Computed values

Within DD-RSH-CAM, Be on the B site in Sn5BF13 [P21/c] is found to have a transition level above valence band (+1/-1) of 2.75 eV and a transition level below conduction band (+1/-1) of 3.73 eV.
CoAsS [Pmn21] was studied in r²SCAN, where its nearest neighbours (Co–S) equals 2.25 Å and its nearest neighbours (Co–As) equals 2.32 Å.
Within r²SCAN, B on Si's site next to Mg on Si's site in alpha-quartz SiO2 [P3221] (remark: B_Si–Mg_Si(-3) may not be converged) is found to have a binding energy (positive if they attract) (B_Si(-1) + Mg_Si(-2) → B_Si–Mg_Si(-3)) of -2.03 eV.
Within r²SCAN, NbBiO4 [P-1] is found to have a calculated least direct gap with spin-orbit coupling of 2.94 eV. In the lab, NbBiO4 (P-1) shows a band gap of 3.36 eV (powder, diffuse reflectance).